When CsCl-type InRh [Pm-3m] is calculated with DFT-PBEsol, the volume per atom is 16.2 Å^3/atom. Measurements on it find a volume of 16.32 Å³/atom (diffraction). We ran DFT-r2SCAN on a (100)-oriented surface of Al$_{2}$MgO$_{6}$Pt [P-1] and found that its surface energy γ is 1.40 J/m2. When B$_{7}$Be$_{2}$N$_{7}$Te$_{2}$ [P3] is calculated with G0W0 from r2SCAN (with r2SCAN's spin-orbit coupling added), the calculated lowest direct G₀W₀ quasiparticle gap including SOC is 3.64 eV and the calculated offset of the smallest direct gap above the band gap in G0W0 with SOC is 0.63 eV. When Nb$_{2}$O$_{8}$RbTa [Cmcm] is calculated with DFT-HSE06, the calculated E$_{g}$^dir is 4.36 eV. We ran r2SCAN+rVV10 on Pt$_{4}$SSn$_{4}$Te$_{3}$ [R3] and found that its mass per unit volume is 10.41 g cm⁻³, its signed distance to the hull of all other phases (positive above) is 47 meV/atom and its cohesive energy per atom is 4.63 eV/atom. When Ba$_{3}$Ga$_{2}$N$_{6}$Sr$_{3}$ [P-6] is calculated with DFT-r2SCAN, the magnetic moment is 0.00 μ_B/atom. We ran DFT-r2SCAN on a neutral N monovacancy in N$_{2}$O$_{3}$Sc$_{4}$ [Cmcm] and found that its ΔM$_{tot}$ per vacancy is 0.00 Bohr magnetons. When LaDyO3 [Pnma] is calculated with DFT-PBEsol, the incompressibility is 148 GPa. When NiSb$_{3}$Y$_{3}$ [P4/nmm] is calculated with DFT-PBEsol, the incompressibility is 73 GPa. When Hg$_{24}$Mg$_{7}$RhSe$_{32}$ [P-43m] is calculated with r2SCAN+rVV10, the magnetic moment is 0.00 μ_B/atom. We ran r2SCAN+rVV10 on CaCl$_{6}$Hg$_{2}$ [P4$_{2}$/mnm] and found that its magnetic moment is 0.00 μ_B/atom. When SrTh3RuS3 [Pm-3m] is calculated with r2SCAN+rVV10, the shear modulus μ is 44 GPa and the tensile modulus is 114 GPa. When GeSeY$_{2}$ [R-3m] is calculated with DFT-HSE06, the E$_{f}$ is -1.58 eV/atom. We ran DFT-r2SCAN on Co4PdGa2Al3 [P4/mmm] and found that its volume per atom is 12.1 Å^3/atom. We ran r2SCAN+D4 on a (-111)-oriented surface of BH$_{3}$NO$_{4}$P [P1] and found that its surface energy γ is 0.76 J/m2. We ran DFT-r2SCAN on a H interstitial in CoNi$_{5}$ [P-6m2] and found that its binding energy E$_{b}$ of one inserted H atom is -0.11 eV, its ΔV$_{rel}$(H_i) is 2.2 Å^3, its total magnetic moment of the cell with one extra H atom relative to the pristine cell is -0.48 Bohr magnetons and its drop in the cell's total magnetization with one H atom added is 0.48 Bohr magnetons. We ran r2SCAN+D4 on GaSiTe [P-3m1] and found that its E$_{f}$ is -0.26 eV/atom. When Ge3N4 [I-43d] is calculated with DFT-r2SCAN, the shear modulus μ is 112 GPa and the tensile modulus is 284 GPa. When Ge3N4 (Fd-3m) is measured, the shear modulus is 188 GPa (laser ultrasonics). We ran r2SCAN+rVV10 on PbZn31Te32 [P-4m2] and found that its E$_{f}$ is -0.51 eV/atom. When ZnTiN2 [P21] is calculated with r2SCAN+rVV10, the E$_{f}$ is -1.07 eV/atom. When Be$_{3}$LiNaO$_{4}$ [I4$_{1}$/a] is calculated with DD-RSH-CAM, the calculated DD-RSH-CAM minimum direct gap minus fundamental gap is 0.15 eV. We ran the study of a defect (r2SCAN, against HSE06's band edges, with one trapped carrier's self-interaction removed) on P replacing S in Al$_{6}$Cu$_{3}$Li$_{3}$S$_{13}$SeZn$_{2}$ [P1] and found that its mid-gap defect formation energy in the most favourable chemical-potential limit is 0.03 eV. When AsNdOZn [P4/nmm] is calculated with DFT-HSE06, the E$_{f}$ is -1.92 eV/atom. We ran DFT-r2SCAN on Au$_{4}$BaRb$_{2}$ [Immm] and found that its volume per atom is 32.6 Å^3/atom. When a (110)-oriented surface of CdLi$_{2}$SeSiTe$_{3}$ [Cm] (against: water) is calculated with HSE06, as a correction to r2SCAN+rVV10 (remark: from the mean of two faces 0.6 eV apart; about 0.8 eV more on a face of like energy; a learned potential puts a cut that couldn't be used 0.05 J/m² lower), the ionization energy I from DFT-HSE06 is 5.64 eV and the E$_{vac}$ − E$_{C}$ (HSE06) is 3.47 eV. When MgN$_{3}$Ti$_{2}$ [C2/m] is calculated with DFT-r2SCAN, the volume per atom is 9.6 Å^3/atom. When a (1-20)-oriented surface of Ga$_{4}$N$_{16}$Sb$_{3}$TaZn$_{8}$ [P1] is calculated with DFT-r2SCAN, the surface energy γ is 1.32 J/m2. We ran DFT-HSE06 on CoCu$_{11}$La$_{12}$O$_{36}$ [P-1] (remark: the magnetic order is undecided) and found that its magnetic moment is 0.03 μ_B/atom. We ran DFT-r2SCAN on a neutral O vacancy in LuGaO3 [P63cm] and found that its ΔM$_{tot}$ per vacancy is 0.00 Bohr magnetons. When a (100)-oriented surface of Al$_{4}$AsSb$_{3}$ [P-43m] is calculated with r2SCAN+rVV10, the surface energy γ is 1.02 J/m2. We ran DFT-r2SCAN on Ag$_{2}$Os$_{2}$TaTi$_{2}$ [I4/mmm] and found that its volume per atom is 16.3 Å^3/atom. When BaPtSb [P-6m2] is calculated with DFT-r2SCAN, the shear modulus μ is 24 GPa and the tensile modulus is 65 GPa.